Compound, Space group, Case, Theory, Remark, Result, measured
C16H24B2P2, P-1, at 2 GPa, HSE06+D3(BJ), -, calculated electronic band gap 4.8 eV, -
titanium carbide Ti5C4, I4/m, -, MACE-MPA-0 (machine-learned potential), -, B_0 230 GPa, -
B35 iron monogermanide, -, "uniaxial [11-20] strain of +2.4%, laterally clamped", rMS-RPBEl, -, calculated electronic band gap 0.0 eV, "unstrained FeGe (hexagonal kagome (CoSn type), P6/mmm): band gap = 0 eV (metallic, no gap)"
scandium sulfide Sc2S, P63mc, -, SCAN, doubtful: it includes the strain energy of another functional's geometry, enthalpy of formation -1.4 eV per atom, -
γ′-tetracobalt nitride, -, (001)-plane biaxial strain: +1.5%, AM05, -, DOS within ~0.2 eV of E_F 1.366 states/eV per atom; spin polarisation near the Fermi level -78.94 %; maximum site-projected spin moment 1.905 μ_B; total energy per atom referenced to zero strain 6.745 meV/atom; mean in-plane normal stress in the tension-positive convention 7.201 GPa, "Co4N (Pm-3m): ordered moment = 1.75 μB (film, for Co, 17 K, polarised neutron reflectivity at 0.5 T)"
intermetallic CoPtCu6, P-6m2, -, DFT-r2SCAN, -, mass density 10.92 g/cm³; avg. NN distance r_NN 2.551 angstrom; a-axis lattice constant 5.153 angstrom; unit cell dimension c 4.201 angstrom; mean bond length between the Cu site and its 12 nearest neighbours 2.574 angstrom, -
ordered CdSe0.5Te0.5, P-4m2, -, DFT-r2SCAN, -, volume per atom 32 Å³/atom, -
Ga2B2N3As, R3m, -, DFT-PBEsol, -, enthalpy of formation -0.3 eV per atom, -
bismuth orthoniobate (BiNbO4), P2/c, -, DFT-PBEsol, -, volume per atom 13 Å³/atom, BiNbO4 (P-1): volume = 13.55 Å³/atom (diffraction)
potassium cadmium chromium bromide KCdCrBr6, P312, (0001)-plane biaxial strain: -1%, SCAN, -, maximum site-projected spin moment 2.960 μ_B, -
N2 Te1 U2, I4/mmm, +1.8% [100]/[001] shear strain, PET-OMat-S (machine-learned potential), -, total energy per atom referenced to zero strain 0.597 meV/atom; shear stress 0.524 GPa, -
Hf3Co, Cmcm, -, PET-OMat-S (machine-learned potential), -, enthalpy of formation -0.2 eV per atom, -
ordered BeCl1.5I0.5, Cm, -, MACE-MPA-0+D3(BJ) (machine-learned potential), -, enthalpy of formation -1.4 eV per atom, -
intermetallic TiCuAg, P6/mmm, -, WC, -, calculated electronic band gap 0.0 eV, -
intermetallic Sc4RhCo2Ag, R-3m, -, PET-OMat-S (machine-learned potential), -, C44 39.34 GPa; polycrystalline Poisson's ratio ν (Hill average) 0.336; longitudinal wave velocity of the polycrystalline aggregate 5.008 km/s; polycrystalline shear wave velocity 2.487 km/s; Debye temperature Θ_D from the average sound velocity 323.4 K, -
intermetallic CaIrGa6, P4/mmm, -, r²SCAN+rVV10, doubtful: it includes the strain energy of another functional's geometry, enthalpy of formation -0.4 eV per atom, -